Calculated properties

Crystal	Symmetry	System	lab value	Method	Remark	Result
SnVO4 (tin vanadium oxide)	Cmmm, #65	start: HSE06	-	G0W0 from HSE06	-	G₀W₀(HSE06) fundamental gap 2.93 eV; minimum spin-conserving direct band gap (HSE06+G0W0) 3.05 eV; spin splitting of the conduction band edge (HSE06+G0W0) 0.54 eV; exchange splitting of the valence band maximum from G0W0 on top of HSE06 0.88 eV
MgHg4Te5 (magnesium mercury telluride)	I-4m2, #119	-	-	the study of doping limits (r²SCAN, against HSE06's band edges)	-	E_CBM − E_pin for n-type doping -0.58 eV; p-type doping limit above the VBM -0.11 eV
LiNb8O10 (lithium niobium oxide)	I41/amd, #141	-	-	r²SCAN	-	mass per unit volume 6.43 g/cm3; decomposition energy (negative if stable) 99 meV atom⁻¹; crystal binding energy relative to isolated atoms 6.58 eV per atom; density of states at the Fermi level 0.40 per eV per atom
Hf4ZrN4 (hafnium zirconium nitride)	C2/m, #12	(31-2) facet	-	r²SCAN	on (31−2), with the saddle 0.14 eV below the gas	ΔE‡_diss from H2(g) (r²SCAN) 0 eV
Ga2SeS	P-3m1, #164	-	-	rev-vdW-DF2	-	mass per unit volume 4.42 g/cm3; decomposition energy (negative if stable) 11 meV atom⁻¹
ZnCd2Se2S	Cmc21, #36	-	-	HSE06+D3	-	magnetization M 0.00 μB/atom
Zr8N5	R-3m	-	-	r²SCAN	-	bulk modulus 186 GPa
YScO3 (yttrium scandium oxide)	Ibca, #73	-	-	PBEsol ΔSCF, scaled to measurement	-	est. first 4f-to-5d transition energy of Ce(III) in absorption 2.71 eV
LaMo2O6 (lanthanum molybdenum oxide)	P-31m, #162	-	-	r²SCAN	the magnetic order is undecided	magnetization M 0.33 μB/atom
Ta8N13 (tantalum nitride)	Pm, #6	spin polarisation off	-	r²SCAN	-	ΔE_f -1.25 eV per atom
perovskite RuYO3	-	-	-	r²SCAN	-	G 78 GPa; E-modulus 208 GPa
BaThCl6 (barium thorium chloride)	P-6, #174	-	-	r²SCAN+U, at the ground state's structure	-	Ce(III) 5d level depth below E_C (est.) 0.09 eV
SrLaFeO4 (strontium lanthanum iron oxide)	P4/nmm, #129	(001) facet	-	the study of adsorption in HSE06+D4 (starting from r²SCAN's structures)	-	E_ads of OH (HSE06+D4) 1.39 eV
chalcopyrite AlAgS2	I-42d, #122	-	band gap 3.13 eV (chalcopyrite)	r²SCAN+rVV10	-	computed E_gap 2.50 eV
MgPd8H6 (magnesium palladium hydride)	P-1, #2	-	-	r²SCAN	-	ΔE_f -0.19 eV per atom
PrY17Ir6O36 (praseodymium yttrium iridium oxide)	P1, #1	-	-	r²SCANh	-	ΔE_f -3.07 eV per atom